naphthalene (C10H8); r²SCAN+D3(BJ); largest H–ligand distance in the first coordination shell 1.084 Å
alpha-La2WO6, -1.5% isotropic strain within the (001) plane; TASK; calculated min. direct gap 3.838 eV
Sr2ZrPt3Sb4 [P-4m2]; AM05; mean atomic volume 23.8 Å³ per atom
Ca8Bi3PO2 [Amm2]; r²SCAN; mean atomic volume 25.6 Å³ per atom
Ti6TlInN2 [P4/mmm]; r²SCAN; mean atomic volume 14.7 Å³ per atom
KLiZn3O4 [Cm]; GW (G₀W₀@r²SCAN); calculated band-gap energy 3.55 eV
α-CF4 [C2/c]; MS2; calculated band-gap energy 9.98 eV
clinopyroxene MnGeO3, collinear AFM, moments changing sign from one (001) plane to the next; PBEsol+U; maximum local spin moment 4.676 Bohr magnetons; vs experiment: MnGeO3 (C2/c): ordered moment 4.29 μB (for Mn, 4 K, neutron powder diffraction)